Calculated properties

the (001) orthorhombic palladium monosilicide surface (thickness t = 12.1 Å) was studied in LDA, where its E_vac − EF equals 4.78 eV.

Within r²SCAN, the (10-10) ZrTi₂C₃ surface (P-3m1, trigonal) (thickness t = 8.2 Å) is found to have an E_vac − EF of 4.06 eV.

Within LDA, the (10-11) surface of C4Si (R-3m) (4.8 Å film) is found to have an E_vac − EF of 5.08 eV.

The (101) surface of InTe (indium(II) telluride) (I4/mcm, tetragonal) (thickness t = 10.8 Å) was studied in revTPSS, where its E_vac − EF equals 4.13 eV.

A 2D sheet of 3R-niobium(IV) sulfide (1L) was studied in rev-vdW-DF2, where its E_vac − EF equals 6.22 eV.

Within PBEsol, the (010) Si₃GeC₂ surface (Cc, monoclinic) (thickness t = 15.1 Å) is found to have an E_vac − EF of 4.89 eV.

Within LDA, the (100) WMo surface (Cmmm, orthorhombic) (thickness t = 9.4 Å) is found to have an E_vac − EF of 3.80 eV.

Within PBEsol, the (110) body-centered cubic elemental lithium surface (thickness t = 7.3 Å) is found to have an E_vac − EF of 3.35 eV. Experiment gives Li (Im-3m) a work function of 2.9 eV.

Within revPBE, a (001) film of NiB (about 9 Å thick, with C for the outermost B) is found to have an E_vac − EF of 5.07 eV.

Within PBEsol, the (11-20) Ti₂AlC MAX phase surface (thickness t = 4.6 Å) is found to have an E_vac − EF of 3.78 eV.

The (110) surface of NaLiGaH2 (I4mm) (4.3 Å film) was studied in PBE, where its E_vac − EF equals 3.06 eV.

the (110) NaAgO surface (F-43m, cubic) (thickness t = 7.9 Å) was studied in PBE, where its E_vac − EF equals 3.21 eV.

Within PBE, the (10-10) Be₂Mn surface (P6₃/mmc, hexagonal) (thickness t = 3.6 Å) is found to have an E_vac − EF of 4.60 eV.

A 2D sheet of TaMoSe₄ (Cm, monoclinic) (2 layers thick) was studied in r²SCAN, where its E_vac − EF equals 5.61 eV.

Within r²SCAN, the (111) L12 scandium trialuminide surface (thickness t = 9.4 Å) is found to have an E_vac − EF of 4.36 eV.

Within PBEsol, the (111) surface of Pd (palladium) (thickness t = 8.9 Å) is found to have an E_vac − EF of 5.38 eV. As measured, it has a work function of 5.55 eV ((111) face).

Within PBE, the (110) surface of TiRuNiAl (P4mm) (4.3 Å film) is found to have an E_vac − EF of 4.51 eV.

Within PBEsol+U, a (001)-oriented film of CaGe (~8 Å thick) is found to have an E_vac − EF of 3.57 eV.

Within r2SCAN+rVV10, the (010) B19′ NiTi surface (thickness t = 6.0 Å) is found to have an E_vac − EF of 4.35 eV.

Within r²SCAN, a neutral Sb vacancy (site 1 of 2) in a sheet of GeSb2Te4 (28-atom cell) (remark: doubtful) is found to have an E_vac − EF of 5.09 eV.

the (11-20) Ge₃C surface (P-6m2, hexagonal) (thickness t = 9.0 Å) was studied in LDA (remark: doubtful), where its E_vac − EF equals 4.60 eV.

A 2D sheet of HfTeSe was studied in PBE, where its E_vac − EF equals 4.89 eV.

the (110) Mo₂Cr surface (I4/mmm, tetragonal) (thickness t = 4.3 Å) was studied in PBE (remark: doubtful), where its E_vac − EF equals 4.43 eV.

Within r²SCAN, the (110) surface of CoNi4Al5 (P4/mmm) (6.0 Å film) is found to have an E_vac − EF of 4.84 eV.

Within PBE, the (11-20) surface of TaNbC2 (P-6m2) (6.1 Å film) is found to have an E_vac − EF of 3.88 eV.

Within PBEsol, the (101) surface of khatyrkite (Al₂Cu) (thickness t = 3.8 Å) is found to have an E_vac − EF of 4.54 eV.

the (010) MnP-type PdSn surface (thickness t = 8.0 Å) was studied in PBE, where its E_vac − EF equals 4.33 eV.

The (110) surface of IrRhZnGe (F-43m) (6.5 Å film) was studied in PW91, where its E_vac − EF equals 4.95 eV.

Within PBE, the (010) surface of TiPdSi2 (P21/m) (7.0 Å film) is found to have an E_vac − EF of 4.47 eV.

the (001) HfPdSi surface (Pnma, orthorhombic) (thickness t = 3.8 Å) was studied in PBEsol, where its E_vac − EF equals 3.68 eV.

Within RPBE, a (001)-oriented film of AuGa (t ≈ 13 Å, outermost Ga atoms replaced with Zn) is found to have an E_vac − EF of 3.59 eV.

Within r²SCAN, the (110) TiCo₂Mn surface (Fm-3m, cubic) (thickness t = 4.0 Å) (remark: doubtful) is found to have an E_vac − EF of 4.35 eV.